Formula, Space group, experiment, Functional, Result
monoclinic calcium magnesium metasilicate, No. 15, "volume 10.93 Å³/atom (10 K, diffraction)", r2SCAN, mean atomic volume 12.4 Å³/atom
orthorhombic Mn₂Co₃Si, No. 65, -, r2SCAN, magnetic moment 1.52 μ_B/atom
rhombohedral Ag₆TcF₁₂, No. 148, -, r2SCAN, mean atomic volume 15.0 Å³/atom
orthorhombic VRu₃, No. 25, -, r2SCAN, unscreened Drude plasma energy 5.49 eV; minimum unscreened plasma energy over polarizations 4.76 eV; position of the lowest plasmon resonance 10.84 eV; plasmonic quality factor −ε1/ε2 at 633 nm 0.02; solar-weighted absorptance of an optically thick sample 29 %; T_vis of a 10 nm film 7 %
triclinic AgMnO₃, No. 2, -, r²SCAN+U, Bader partial charge averaged over Ag sites 1.01 e; Bader partial charge averaged over Mn sites 2.00 e; Bader partial charge averaged over O sites -1.00 e
monoclinic KAmSiSe₄, No. 4, -, r²SCAN+rVV10, me* (3° from [101]) 4.1 m_e; me* (18° from [10−1]) 8.0 m_e; me* along b 10 m_e
tetragonal Sr₈AuSb₅, No. 82, -, HSE06, computed smallest valence-to-conduction band separation at the same k-point 1.40 eV; computed SOC-corrected band gap 0.91 eV; computed smallest same-k valence-to-conduction gap with SOC 1.11 eV
hexagonal Ti₂PtAgAl₂, No. 187, -, r2SCAN, electric field gradient Vzz at Ti -6.06 ×10²¹ V/m²; electric field gradient asymmetry η at the titanium nucleus 0.00; Ti quadrupolar coupling constant CQ (absolute value) 36.2 MHz; position of the highest-frequency peak in the titanium NQR spectrum 7.75 MHz; electric field gradient Vzz at Ag 9.18 ×10²¹ V/m²; electric field gradient asymmetry η at the silver nucleus 0.00
orthorhombic HfCuZn, No. 71, -, r2SCAN, Hf 5d projected DOS at the Fermi level (states/eV per Hf atom) 1.24; Cu 3d projected DOS at the Fermi level (states/eV per Cu atom) 0.15; Zn 3d projected DOS at the Fermi level (states/eV per Zn atom) 0.020
SiP, R-3m, -, r²SCAN + spin-orbit coupling, spin splitting of the valence band 0.00 meV; spin-splitting coefficient αVB 0.00 eV Å; spin splitting of the conduction band 0.00 meV; spin-splitting coefficient αCB 0.00 eV Å
tetragonal Pt₉Al₂Sn, No. 123, -, r2SCAN, Bader partial charge averaged over Pt sites -0.62 e; Bader partial charge averaged over Al sites 2.17 e; Bader partial charge averaged over Sn sites 1.21 e
orthorhombic V₃Rh, No. 71, -, r2SCAN, V 3d orbital occupancy per atom 3.9; occupied V 3d band centre relative to EF -1.84 eV; Rh 4d orbital occupancy per atom 8.2; occupied Rh 4d band centre relative to EF -3.96 eV